tetragonal WRh6Sn [P4/mmm] by HSE06 (remark: doubtful: it includes the strain energy of another functional's geometry) => E_form -0.5 eV/atom
tetragonal AgCuAl2Te4 [I-4], +3% biaxial strain in the (100) plane by r2SCAN => E(ε) − E(0) 9.704 meV atom⁻¹, average of the two in-plane principal stresses (tension taken as positive) 1.743 GPa
orthorhombic tridymite (SiO2) [C2221], -1% uniaxial strain along [001] by Vashishta (force field) => E(ε) − E(0) 0.185 meV atom⁻¹, uniaxial stress (+ tensile, − compressive) -0.408 GPa
1T-vanadium ditelluride, -4.5% biaxial strain in the (0001) plane by HSE06+D3(BJ) => magnetic moment per atom 0.5 μ_B/atom
tetragonal AgInSnTe4 [I-4] by r2SCAN => lattice parameter a 6.316 angstrom, c 12.36 angstrom, mass per unit volume 5.739 g cm⁻³, average distance from each atom to its closest neighbor 2.795 angstrom
tetragonal PbTiO3 [P4mm], +1% biaxial strain in the (110) plane by PBEsol => E(ε) − E(0) 1.473 meV atom⁻¹, average of the two in-plane principal stresses (tension taken as positive) 1.825 GPa
zinc-blende gallium antimonide, +2.4% biaxial strain in the (111) plane, other dimensions held by r2SCAN => average distance from each atom to its closest neighbor 2.677 angstrom, minimum first-shell distance around Sb 2.677 angstrom, d_max from Sb to its first coordination shell 2.705 angstrom
tetragonal WRuCu2 [I-4m2] by r2SCAN (remark: without LO-TO splitting) => highest-frequency Γ mode without LO–TO splitting 244 cm^-1
hexagonal NbNiGe [P-62m] by PET-OMat-S (machine-learned potential) => average volume per atom 15 A^3/atom
monoclinic RbPBr6 [C2/m] by HSE06 => lowest zone-center optical phonon frequency (negative if imaginary) 24.23 cm^-1
tetragonal Al5PSb4 [I-4] by LDA (remark: doubtful: it includes the strain energy of another functional's geometry) => E_form -0.2 eV/atom
tetragonal platinum silicide [P4/nmm] by r2SCAN => lowest zone-center optical phonon frequency (negative if imaginary) 98.72 cm^-1
Pd3Au [I4/mmm], -2.25% biaxial strain in the (100) plane by PET-OMat-S (machine-learned potential) => average volume per atom 16 A^3/atom
ZnAlAsS [R3m], +3% biaxial strain in the (10-10) plane by r2SCAN+D3(BJ) => calculated band-gap energy 1.4 eV
tetragonal LiCuHgSnS4 [I-4] by PBEsol => elastic constant C13 45.19 GPa, elastic constant C33 65.15 GPa, elastic constant C44 28.05 GPa, Hill-averaged Poisson ratio 0.335, longitudinal wave velocity of the polycrystalline aggregate 4.006 km s⁻¹, polycrystalline shear wave velocity 1.997 km s⁻¹
monoclinic Cd2Sn2P3Sb [C2], +4.5% biaxial strain in the (010) plane, other dimensions held by PET-OMat-S (machine-learned potential) => E(ε) − E(0) 34.82 meV atom⁻¹, average of the two in-plane principal stresses (tension taken as positive) 3.926 GPa
CrFe2Pd2 [I4/mmm], at 1.5 GPa by PBEsol (remark: doubtful) => density of states within about 0.2 eV of the Fermi energy 1.131 states/eV per atom, near-EF spin polarization -11.29 %, largest local spin magnetic moment μ_spin 2.124 Bohr magnetons
trigonal Li2AlO2F [P-3m1] by LAK => calculated minimum direct energy gap 8.129 eV
rhombohedral InGa5ScP7 [R3m] by PBEsol => hole effective mass mh* harmonically averaged over directions 0.370 m_0
9R-BaRuO3 [R-3m] by r2SCAN+SOC => average volume per atom 14 A^3/atom; vs lab value: volume = 13.78 Å³/atom (diffraction)
tetragonal In3Al2Sb5 [I-4m2] by PBEsol => calculated band-gap energy 0.3 eV
triclinic CuSnF6 [P-1], -1.5% uniaxial strain along [010] by r2SCAN+rVV10 => magnetic moment per atom 0.1 μ_B/atom
trigonal SrZrSO6 [P312] by HSE06 => calculated minimum direct energy gap 3.997 eV
trigonal Pb2ZnSSe2 [P-3m1], on the lattice of Pb2SnSSe2 by PET-OMat-S (machine-learned potential) (remark: without LO-TO splitting) => highest-frequency Γ mode without LO–TO splitting 181 cm^-1
tetragonal B4PAsSb2 [I-42m], -1.5% biaxial strain in the (001) plane by LDA => average volume per atom 15 A^3/atom
orthorhombic MgZn3O4 [Cmmm], -2.4% uniaxial strain along [100] by PBEsol => E(ε) − E(0) 4.185 meV atom⁻¹, uniaxial stress (+ tensile, − compressive) -5.420 GPa
cubic Hf3N4 [I-43d], +1.5% uniaxial strain along [110] by LDA => calculated minimum direct energy gap 0.868 eV; vs lab value: unstrained Hf3N4 (cubic (c-Hf3N4), I-43d): band gap = 1.8 eV
trigonal Hg2MgSSe2 [P3m1] by r2SCAN => lowest zone-center optical phonon frequency (negative if imaginary) 16.90 cm^-1
trigonal HfTiS4 [P-3m1], +3.6% biaxial strain in the (0001) plane, other dimensions held by r2SCAN+rVV10 => calculated band-gap energy 0.6 eV
monoclinic HfSe2I2 [C2/m] by vdW-DF-cx (remark: doubtful: it includes the strain energy of another functional's geometry) => E_form -1.1 eV/atom
tetragonal Au5SiP [P4/mmm] by r2SCAN => density of states within about 0.2 eV of the Fermi energy 0.296 states/eV per atom
monoclinic Bi2InSe4Cl [C2/m] by PBEsol => E_form -0.5 eV/atom